Simulation summary

Sc4Ag2MgAl (R-3m) / BEEF-vdW / formation enthalpy -0.21 eV/atom
H6 Mn1 Na1 Rb2 (P-3m1) / BEEF-vdW / formation enthalpy -0.12 eV/atom
K1 Li1 Nb2 O6 (R3) / PBEsol / formation enthalpy -2.60 eV/atom
Na2Zn2BiAs (P-4m2) / MS1 / formation enthalpy -0.16 eV/atom
Mn1 Nb5 (Cmmm) / PET-OMat-S (machine-learned potential) / formation enthalpy 0.01 eV/atom
ferroelectric LiNbO3 (R3c) / PBEsol / formation enthalpy -2.68 eV/atom; vs experiment: formation enthalpy = -1365.2 kJ/mol (hexagonal, 298 K)
Mg1 S2 Sn1 (I-42d) / HSE06 / formation enthalpy -0.76 eV/atom
Bi1 S3 Sb2 Sc1 Te3 (Pm) / rev-vdW-DF2 / formation enthalpy -0.58 eV/atom
CuOBr (Pna21) / HSE06+D3(BJ) / formation enthalpy -0.22 eV/atom
Ge1 Ir2 Mn1 (Fm-3m) / RPA@PBEsol (remark: doubtful: it includes the strain energy of another functional's geometry) / formation enthalpy -0.25 eV/atom
Ru1 Sb2 U1 (P4/nmm) / HSE06 (remark: doubtful) / formation enthalpy -0.73 eV/atom
AuZn2Ge (P4/mmm) / PBEsol+D3(BJ) / formation enthalpy -0.01 eV/atom
Ta3Ni4 (I4/mmm) / PBEsol / formation enthalpy -0.29 eV/atom
Ga2 V1 (P6222) / PBEsol / formation enthalpy -0.07 eV/atom
B2 Co3 Sm1 (P6/mmm) / PBEsol / formation enthalpy -0.43 eV/atom
Ba1 Ca1 Se1 Te1 (Cm) / vdW-DF (remark: doubtful: it includes the strain energy of another functional's geometry) / formation enthalpy -2.05 eV/atom
C3 Si1 Ta1 V5 (P3m1) / r²SCAN / formation enthalpy -0.30 eV/atom
Fe1 Ga3 (P42/mnm) / PET-OMat-S (machine-learned potential) / formation enthalpy -0.23 eV/atom; vs experiment: formation enthalpy = -99.2 kJ/mol, or -0.257 eV/atom (powder, 298 K, direct synthesis calorimetry)
Bi2 Zr1 (Pnma) / PET-OMat-S (machine-learned potential) / formation enthalpy -0.24 eV/atom
Co3 Ir1 Mo4 (Pmm2) / PBEsol / formation enthalpy -0.08 eV/atom
As2 Ga3 P2 Sb1 (Cm) / PBEsol / formation enthalpy -0.10 eV/atom
TiTa2S2Se4 (P3m1) / rMS-RPBEl (remark: doubtful: it includes the strain energy of another functional's geometry) / formation enthalpy -0.83 eV/atom
Mg1 O8 Sb4 (P-1) / LDA (remark: doubtful: it includes the strain energy of another functional's geometry) / formation enthalpy -1.60 eV/atom
As1 Sb1 Te3 (C2/m) / LDA / formation enthalpy -0.05 eV/atom